Calculated properties

Q: What does GW (G0W0 from PBE) give for rhombohedral BiAlO3 (space group R3c) (biaxially strained by +2% in the (0001) plane)?
A: The calculated band gap Eg is 3.83 eV.

Task: estimate the LDA+SOC result for Ca7 La1 (space group P-6m2).
Answer: calculated band gap Eg 0.00 eV

Q: What does HSE06@PBE give for As1 Hg3 I1 Se4 (space group P6_3mc) (+1.12% [1-100]/[11-20] shear strain)?
A: The calculated band gap Eg is 1.87 eV.
As measured, As1 Hg3 I1 Se4 (P63mc) has an optical gap of 2.13 eV (taken as an indirect gap, at an unstated temperature, from a Tauc plot of absorption, on a single crystal).

Q: What does vdW-DF give for Cd1 Se1 Te5 Zn5 (space group P3m1) (biaxially strained by +1.6% in the (11-20) plane)?
A: The calculated band gap Eg is 0.53 eV.

Task: estimate the SCAN result for K1 Mo2 O4 (space group Fd-3m) (remark: not the ground state).
Answer: calculated band gap Eg 0.00 eV

Task: estimate the PBE0@PBE result for Ge4 S1 Se2 Te1 (space group Pm) (-1.5% biaxial (001) strain at constant perpendicular cell length).
Answer: calculated band gap Eg 1.64 eV

Q: What does rev-vdW-DF2 give for As2 Mn1 Ni1 S6 (space group C2) (in the unit cell of MnNiP2S6)?
A: The calculated band gap Eg is 0.00 eV.

Task: estimate the GLLB-SC result for Cd2 S2 Se1 Zn1 (space group Imm2) (+3% axial strain along [100] at fixed cross-section).
Answer: calculated band gap Eg 2.20 eV

Q: What does PBEsol give for Al1 Ga2 N3 (space group Cm) (biaxially strained by +0.75% in the (001) plane)?
A: The calculated band gap Eg is 2.47 eV.
As measured, Al1 Ga2 N3 (alloy, P63mc) has a band gap of 4.09 eV (film, photoluminescence peak).

Task: estimate the r²SCAN result for chalcopyrite copper aluminum diselenide.
Answer: calculated band gap Eg 1.52 eV
In experiments on it, the band gap is 2.67 eV (chalcopyrite, 298 K).

Q: What does PBEsol give for tetragonal perovskite lead titanate (-1.5% [001] uniaxial strain)?
A: The calculated band gap Eg is 1.90 eV.

Q: What does HSE06@PBE give for Ga2AlBAs4 (space group Pm) (at 1.5 GPa)?
A: The calculated band gap Eg is 1.19 eV.

Q: What does LDA give for TlIn2P3 (space group I-4m2)?
A: The calculated band gap Eg is 0.00 eV.

Task: estimate the LDA result for Pb2RuTaO6 (space group P4/mmm).
Answer: calculated band gap Eg 0.00 eV

Q: What does PBEsol give for Ca1 Se4 Y2 (space group P3m1) (at 1.5 gigapascals)?
A: The calculated band gap Eg is 0.28 eV.

Task: estimate the HSE06 result for Bi4PO4I (space group C2/m).
Answer: calculated band gap Eg 1.03 eV